First-principles data

With rVV10, we obtain for neutral Se on the Pb site in a sheet of PbSnSe2 (36-atom supercell) (remark: doubtful) an ionization potential of 5.68 eV.

With r2SCAN, we obtain for As-site Se in a sheet of AsP3 (1 in every 12 substituted) (remark: doubtful) an ionization potential of 5.50 eV.

Calculations on a 2D form of SbSeCl [R-3m] (5 monolayers) with HSE12+SOC (remark: doubtful) yield an ionization potential of 6.85 eV.

Calculations on a Cd4S3Se(010) slab [C2/m] (3.9 Å thick layer) with BEEF-vdW yield an ionization potential of 5.62 eV.

With MGGAC, we obtain for an Al2Te3(010) slab [Cc] (19.0 Å thick layer) an ionization potential of 5.68 eV.

Calculations on a La3NOS2(100) slab [C2/m] (7.8 Å thick layer) with r2SCAN+D3(BJ) yield an ionization potential of 3.55 eV.

Calculations on a RbNa2Bi(010) slab [Pmmn] (10.8 Å thick layer) with vdW-DF yield an ionization potential of 2.25 eV.

With HSE06, we obtain for a CdS(11-20) slab [R3m] (4.1 Å thick layer) an ionization potential of 6.70 eV. As measured, CdS (P63mc) has an ionisation energy of 7.26 eV (photoemission).

With r2SCAN, we obtain for an In4AlP2Sb3(100) slab [C2] (14.6 Å thick layer) an ionization potential of 4.49 eV.

With PBEsol, we obtain for a KO3Br(11-20) slab [R3m] (11.9 Å thick layer) an ionization potential of 6.57 eV.

Calculations on a Ba4PBiO(100) slab [I4mm] (5.1 Å thick layer) with PBEsol yield an ionization potential of 2.01 eV.

With PBEsol+D3(BJ), we obtain for a 2D form of As2SSe2 [R-3m] (1-layer) an ionization potential of 5.27 eV.

With MVS, we obtain for the (001) surface of LiGaSi2O6 [C2/c] (9.9 Å film) an ionization potential of 6.70 eV.

Calculations on an In2B2PAs3(010) slab [Cm] (9.3 Å thick layer) with r2SCAN yield an ionization potential of 4.50 eV.

With TASK, we obtain for a 2D form of SnPO3F [P21/c] (2 monolayers) an ionization potential of 6.79 eV.

With PBEsol, we obtain for the (100) surface of MgCd2Hg2S5 [Imm2] (6.2 Å film) an ionization potential of 5.49 eV.